compound & symmetry & system & functional & remark & result & measured \\
\hline
ferroelectric NbLiO3 & No. 161 & - & r2SCAN & - & calculated widest band gap in the vicinity of the Fermi level 4.013 eV; calculated ε(lowest unoccupied) − ε(highest occupied) 4.013 eV & optical gap 3.8 eV (single crystal, approximate, absorption edge at 330 nm) \\
cubic Ba4Sb3 & No. 220 & - & HSE12 & - & density of states N(E) averaged over approximately E_F ± 0.4 eV 0.799 states/eV per atom & - \\
monoclinic Sn5Ge4Si & No. 5 & - & r2SCAN & - & lattice parameter a 6.086 Å; b lattice parameter 30.65 Å; c lattice constant 4.303 Å & - \\
Pt2Si3 & P63/mmc & Au substituting for Si (4-fold site), 1 in 18 & r2SCAN & - & lattice parameter a 3.908 Å; c lattice constant 12.17 Å; average distance from the dopant site to its 4 nearest neighbors 2.746 Å; relative change in volume per atom 1.187 % & - \\
hexagonal Ti4C3As & No. 194 & B_C center (site 1 of 2), 16.7% B-doped & HLE17 & - & density of states N(E) averaged over approximately E_F ± 0.4 eV 0.404 states/eV per atom & - \\
trigonal Mo2Nb3HfN6 & No. 156 & - & MS2 & - & density of states N(E) averaged over approximately E_F ± 0.4 eV 0.391 states/eV per atom & - \\
2H-WS2 & - & Si_S center, on 1 of 16 sublattice sites & DD-r2SCANH & doubtful: a hybrid seldom loses a moment, so this one has probably kept a false state from its start & calculated widest band gap in the vicinity of the Fermi level 0.389 eV; calculated ε(lowest unoccupied) − ε(highest occupied) 0.389 eV; cell spin magnetic moment 0.000 μB; maximum spin magnetic moment on a single atom 0.017 μB & WS2 (layered van der Waals crystal, P63/mmc): band gap 1.4 eV (300 K, ionic liquid-gated ambipolar transistor transfer curves) \\
triclinic GaCdPd4 & No. 1 & - & PBEsol & - & atomic volume 15 Å³/atom & - \\
NaRuO2 & Pnnm & - & r2SCAN & - & lattice parameter a 5.218 Å; b lattice parameter 5.398 Å; c lattice constant 2.809 Å; calculated density 6.551 g/cm^3; average nearest-neighbor distance ⟨d_NN⟩ 2.100 Å; mean separation ⟨d⟩ between sodium and its 6 closest neighbors 2.176 Å & - \\
monoclinic AlSc2Y3N6 & No. 8 & P_N center (next to 2 Al and 4 Y), 8.33% P-doped & r2SCAN & - & lattice parameter a 15.12 Å; b lattice parameter 3.314 Å; c lattice constant 6.612 Å; average distance from the dopant site to its 6 nearest neighbors 2.595 Å; relative change in volume per atom 6.352 % & - \\
orthorhombic HgBeS2 & No. 31 & (100) slab, slab thickness = 3.7 Å & HSE06+BSE & - & E_B of the lowest-lying direct exciton 1.260 eV; energy of the first bright exciton 2.282 eV & - \\
rhombohedral Sn3CoAg2Se8 & No. 166 & neutral V_Sn center, 28-atom supercell, elemental reference states & SevenNet-l3i5 (machine-learned potential) & - & formation energy 2.5 eV & - \\